- K2ReF4Cl2 in P4/mmm, at 3 GPa: PBE (remark: doubtful) density of states within about 0.2 eV of the Fermi level 0.415 states/eV per atom
- BiFe$_2$KAs in #107, +1.5% (100) biaxial strain: WC (remark: doubtful) energy relative to the unstrained cell -0.239 meV/atom
- Ta$_2$SiS$_2$ in #166: PBE+D3(BJ) density of states within about 0.2 eV of the Fermi level 0.345 states/eV per atom
- Ge3As4 in P63: PBE (remark: doubtful: it includes the strain energy of another functional's geometry) formation energy 0.17 eV/atom
- ordered Ba$_{0.5}$Ca$_{0.5}$SnO$_3$ in #123: SCAN (remark: doubtful) hole mass (harmonic mean over directions) 1.043 m_e
- MoSn$_3$Se$_4$Te$_4$ in #156: HSEsol computed band gap 0.00 eV
- Zr2NTe in Pmm2: SevenNet-l3i5 (machine-learned potential) (remark: without LO-TO splitting) highest zone-center phonon 335 cm-1
- PtSn$_2$S$_4$Se$_2$, 2D form: r²SCAN electron affinity 4.84 eV
- ordered BaZr$_{0.5}$Ti$_{0.5}$O$_3$ in #123: PBEsol (remark: without LO-TO splitting) highest zone-center phonon 702 cm-1
- W2Mo2SeTe7 in Pm, +2% biaxial strain in the (001) plane, other dimensions held: PBE+D3(BJ) mean distance to the nearest neighbour 2.702 Å, shortest distance from Mo to its first shell of neighbours 2.542 Å, longest distance from Mo to its first shell of neighbours 2.899 Å
- NaCdO$_2$ in #123: PBEsol volume 12.1 Å³/atom
- hexagonal nickel(II) telluride, -1% (0001) biaxial strain: PW91 volume 18.3 Å³/atom [experiment: unstrained NiTe (P63/mmc): volume = 18.15 Å³/atom (diffraction)]
- TiBa$_2$Si$_2$O$_8$ in #100, -2.25% (100) biaxial strain: LDA energy relative to the unstrained cell 6.729 meV/atom, mean in-plane stress, positive in tension -3.353 GPa
- SnPbCs$_2$Cl$_6$ in #123: PBEsol lowest optical phonon at the zone centre (negative if imaginary) -30.30 cm⁻¹
- ordered SnS$_{0.5}$Se$_{0.5}$, 2D form, in the Pb$_2$SSe lattice: PET-OMAD-S (machine-learned potential) (remark: without LO-TO splitting) highest zone-center phonon 273 cm-1
- FeCr$_3$O$_6$ in #146, -3% (0001) biaxial strain: mBJ magnetic moment 0.20 μB/atom